According to DFT (PBEsol), beta-Li₃O₄P (-1% uniaxial strain along [100]) has a total (electronic + ionic) dielectric constant of 5.5.

At the r²SCAN+D3(BJ) level, C₃₂H₂₆P₂O₄ (P1̄) shows a total (electronic + ionic) dielectric constant of 4.2.

According to DFT (PBEsol), AuRbSe (Cmcm) (+2% biaxial strain in the (001) plane, other dimensions held) has a total (electronic + ionic) dielectric constant of 9.0.

At the DFT (PBEsol) level, CGeO₄ (I4̄) shows a total (electronic + ionic) dielectric constant of 6.1.

At the DFT (PBEsol) level, AlIrMgZr (F4̄3m) shows a total (electronic + ionic) dielectric constant of 37.2.

According to DFT (PBEsol), Bi₂HgO₄ (C2/m) has a total (electronic + ionic) dielectric constant of 20.7.

According to DFT (PBEsol), O₆P₂Pb (P3̄1m) (at 7.5 GPa) has a total (electronic + ionic) dielectric constant of 14.2. As measured, O6P2Pb (amorphous) at ambient pressure has a static permittivity of 15.6 (glass).

According to DFT (PBEsol), SnC (P63mc) (remark: doubtful) has a total (electronic + ionic) dielectric constant of 13.9.

According to DFT (PBEsol), BiGaPt₂Zr₂ (I4̄2d) (remark: doubtful) has a total (electronic + ionic) dielectric constant of 23.5.

At the r2SCAN meta-GGA level, HfO₄Si (F4̄3m) (+2.4% uniaxial strain along [110]) shows a total (electronic + ionic) dielectric constant of 3.8. When unstrained HfO4Si (I41/amd) is measured, the static permittivity is 9.71 (powder, LCR meter at 1 MHz).

At the DFT (PBEsol) level, BeO (P4₂/mnm) (+0.5% biaxial strain in the (001) plane) shows a total (electronic + ionic) dielectric constant of 7.0. As measured, unstrained BeO (P63mc) has a static permittivity of 6.9.

According to DFT (PBEsol), LaOS (Cmce) (+3.6% shear strain between [100] and [001]) has a total (electronic + ionic) dielectric constant of 15.7.

According to DFT (PBEsol), F₂H₄K₃Rb₃ (C2) has a total (electronic + ionic) dielectric constant of 9.0.

At the DFT (PBEsol) level, Tl2SrZn2S4 (C2/m) shows a total (electronic + ionic) dielectric constant of 20.8.

At the DFT (PBEsol) level, CdMg₂O₄Zn (P3m1) (+2.4% biaxial strain in the (0001) plane, other dimensions held) (remark: doubtful) shows a total (electronic + ionic) dielectric constant of 9.2.

According to DFT (PBEsol), Li2TiF6 (P42/mnm) (at 9 GPa) has a total (electronic + ionic) dielectric constant of 7.2.

According to DFT (PBEsol), 2H delafossite CuGaO₂ (-1% uniaxial strain along [0001]) has a total (electronic + ionic) dielectric constant of 10.3.

At the DFT (PBEsol) level, Li₂MoS₄ (Fd3̄m) (remark: doubtful) shows a total (electronic + ionic) dielectric constant of 18.5.

According to DFT (PBEsol), rutile HfO₂ (remark: doubtful) has a total (electronic + ionic) dielectric constant of 26.1. In experiments on HfO2 (phase not stated), the static permittivity is 21 (approximate value).

At the DFT (PBEsol) level, wolframite-type MgO₄W (+1.5% uniaxial strain along [100]) shows a total (electronic + ionic) dielectric constant of 13.6. Measurements on unstrained MgO4W (P2/c) find a static permittivity of 18 (298 K, component eps11, 5-500 kHz).

According to DFT (PBEsol), GaLi₃N₂ (Ia3̄) has a total (electronic + ionic) dielectric constant of 11.5.

At the DFT (PBEsol) level, tetragonal SrZrO3 (I4/mcm) shows a total (electronic + ionic) dielectric constant of 50.0. Experimentally, SrZrO3 (perovskite, Pnma) has a static permittivity of 30 (ceramic).

At the DFT (PBEsol) level, Ag2CdSiS2Se2 (C2) (remark: doubtful) shows a total (electronic + ionic) dielectric constant of 11.1.

According to DFT (PBEsol), KNaO₆Ta₂ (Amm2) (+1.5% biaxial strain in the (100) plane) has a total (electronic + ionic) dielectric constant of 71.4.